1. AgCu₄F₇ (Imm2): r²SCAN B_0 58 GPa
2. VPd5Al (P4/mmm): r²SCAN B_0 163 GPa
3. CuPt₃Sr₂ (R3̄m): r²SCAN B_0 113 GPa
4. Ga₆Mg₄Pt₇ (Im3̄m): r²SCAN B_0 143 GPa
5. PPtY (P6̄m2): r²SCAN B_0 137 GPa
6. FeHf₂Si₂ (C2/m): r²SCAN B_0 154 GPa
7. barium chlorapatite (Ba₅(PO₄)₃Cl): r²SCAN B_0 67 GPa
8. Ga₂PdPtSr (P4/nmm): r²SCAN B_0 99 GPa
9. AlCrO₆Pd (P4₂nm): r²SCAN B_0 240 GPa
10. YCoAl4 (Pmma): r²SCAN B_0 104 GPa
11. Co₂PdTa₂ (P4/mbm): r²SCAN B_0 223 GPa
12. As₄BiLa₅ (I4/mmm): r2SCAN+rVV10 B_0 66 GPa
13. BaCuO₈S₂ (P1̄): r²SCAN B_0 56 GPa
14. Ba₂CrO₆Ta (Fm3̄m): r2SCAN+U B_0 173 GPa
15. LaFeAl4 (Pmma): r²SCAN B_0 80 GPa
16. Al₂Ni₅Zn (Cmmm): r²SCAN B_0 188 GPa
17. MgPRu₂ (Cmcm): r²SCAN B_0 161 GPa
18. AlFe₂Zr₂ (Cmmm): r²SCAN B_0 118 GPa
19. HfMn₄Zn (F4̄3m): r²SCAN B_0 65 GPa
20. Ge₂InLaMg (P3m1): r²SCAN B_0 62 GPa
21. O₁₄Pb₅Ti₅ (P1): r2SCAN+U B_0 59 GPa
22. SrScNi10 (Pmmm): r²SCAN B_0 145 GPa
23. rutile nickelous fluoride: r2SCAN+U B_0 125 GPa [experimental value: bulk modulus 119.7 GPa (single crystal, Voigt-Reuss-Hill average of measured single-crystal constants)]
24. Ca3TaN3 (Cmcm): r²SCAN B_0 88 GPa